Calculated properties

formula & space group & case & theory & remark & result & experiment \\
\hline
PbTiN₂ & Ima2, no. 46 & - & r2SCAN meta-GGA & - & hole mass (harmonic mean over directions) 0.639 m_e & - \\
Ta2Nb2AsP3 & Pm & 2 + 2 superlattice & MACE-MPA-0 (machine-learned potential) & - & bulk modulus 210 GPa & - \\
TiTaRu₂ & P4/mmm, no. 123 & - & DFT (PBEsol) & - & energy of formation -0.52 eV per atom & - \\
ScVSi₂ & Pmn2₁, no. 31 & - & WC & - & volume 15.2 Å³ per atom & - \\
HfZrCN & C2/m, no. 12 & (1+1) SL & r2SCAN meta-GGA & - & density 9.974 g/cm³; mean distance to the nearest neighbour 2.291 Å; lattice constant a 10.84 Å; lattice constant b 3.265 Å; lattice constant c 5.654 Å; β of the conventional cell 100.0 ° & - \\
1T-titanium(IV) selenide & - & - & PBE+D3(BJ) & - & lattice constant a 3.481 Å; lattice constant c 5.850 Å; density 5.568 g/cm³; mean distance to the nearest neighbour 2.541 Å; mean distance from Ti to its 6 nearest neighbours 2.541 Å & a = 3.541, c = 5.986 Å (CdI2 type), density = 5.26 g/cm³ (hexagonal) \\
SiSn & P-6m2, no. 187 & - & DFT (PBEsol) & doubtful: the gap is so narrow that the bands may be crossed or inverted & calculated band gap 0.07 eV & - \\
Ti₂NbVSi₃Pd & Pmm2, no. 25 & (1+1) SL & DFT (PBEsol) & - & volume 14.1 Å³ per atom & - \\
Mg2Cu2SnSb & Pmn21 & 2 + 2 superlattice & r2SCAN meta-GGA & - & calculated band gap 0.00 eV & - \\
TaVNbCN₂ & Amm2, no. 38 & (1+1) SL & DFT (PBEsol) & - & density of states within about 0.4 eV of the Fermi level 0.305 states/eV per atom & - \\
WMoS₄ & P-6m2, no. 187 & - & HSE03 & - & calculated band gap 1.21 eV & WMoS4 (alloy, P63/mmc): band gap = 1.4 eV (photoluminescence at ambient conditions) \\
AuPd2 & P-3m1 & - & DFT-LDA & - & calculated band gap 0.00 eV & - \\
AuNiPdGe & P3m1 & - & DFT (PBEsol) & - & volume 14.6 Å³ per atom & - \\
SbGaSe₂Te & - & 2D sheet & DFT-LDA & doubtful & electron affinity 4.64 eV & - \\
Sn₂SiGe & P2/m, no. 10 & (1+1) SL & r2SCAN meta-GGA & - & volume 28.1 Å³ per atom & - \\
aluminium monoxycarbide (Al₂CO) & R3m, no. 160 & - & MACE-MPA-0 (machine-learned potential) & - & energy of formation -1.18 eV per atom & - \\